{"formula": "orthorhombic MgBe2B2O6", "sg": "Pnnm", "xc": "PBEsol", "electron effective mass [m0]": 1.81}
{"formula": "(100)-oriented tetragonal hafnium oxide surface", "sg": "P4_2/nmc", "case": "10.8-Å-thick slab", "xc": "LDA", "remark": "doubtful: it includes the strain energy of another functional's geometry", "surface energy γ [J/m²]": 1.41}
{"formula": "tetragonal tungsten trioxide", "sg": "P4/nmm", "xc": "PET-OMat-S (machine-learned potential)", "cell volume per atom [Å3/atom]": 14.4, "lab value": "volume 13.83 Å³/atom (diffraction)"}
{"formula": "(11-20)-oriented rhombohedral PdNi surface", "sg": "R-3m", "case": "9.3-Å-thick slab", "xc": "PBEsol", "⟨dNN⟩ [Å]": 2.500, "slab thickness between the outermost nuclei [Å]": 8.005, "smallest interatomic separation [Å]": 2.407}
{"formula": "r-boron nitride", "sg": "R3m", "case": "freestanding sheet, 4L", "xc": "rVV10", "remark": "doubtful", "electron affinity χ [eV]": 1.88, "lab value": "BN (cubic, F-43m): electron affinity -0.3 eV"}
{"formula": "orthorhombic MoSeTe", "sg": "Pnma", "case": "freestanding sheet, 2L", "xc": "r2SCAN+D3(BJ)", "⟨dNN⟩ [Å]": 2.589, "out-of-plane distance between the outermost atoms [Å]": 10.71, "average interlayer spacing [Å]": 6.960}
{"formula": "tetragonal Pd5InAs", "sg": "P4/mmm", "case": "neutral palladium-on-arsenic antisite defect, 28-atom supercell, elemental reference states", "xc": "PBE", "remark": "doubtful: it includes the strain energy of another functional's geometry", "defect formation energy [eV]": 3.28}
{"formula": "monoclinic SnGeO4", "sg": "P2", "xc": "SevenNet-0 (machine-learned potential)", "formation energy [eV per atom]": -1.50}